Computed values

formula; symmetry; functional; remark; volume [Å³/atom]; expt.
InNbO4 (indium niobate); I4_1/a; MACE-MPA-0 (machine-learned potential); -; 12.0; InNbO4 (P2/c): volume = 11.96 Å³/atom (diffraction)
Pb4Cd3TeS2Se4; Cm; SevenNet-l3i5 (machine-learned potential); -; 28.0; -
KNa3Nb4O12; Im-3m; hybrid DFT (HSE06); -; 12.3; -
sodium cyanide phase III; -; hybrid DFT (HSE06); -; 16.2; -
Sr2HfTiO6; I4/m; hybrid DFT (HSE06); -; 12.7; -
AgCu4Zn5; P4/mmm; DFT (PBEsol); -; 12.9; -
YMn3Al2Ga2O12; C2/m; DFT (r2SCAN); not the ground state; 9.6; -
Mo2Co3Si4; Imm2; DFT (r2SCAN); -; 13.5; -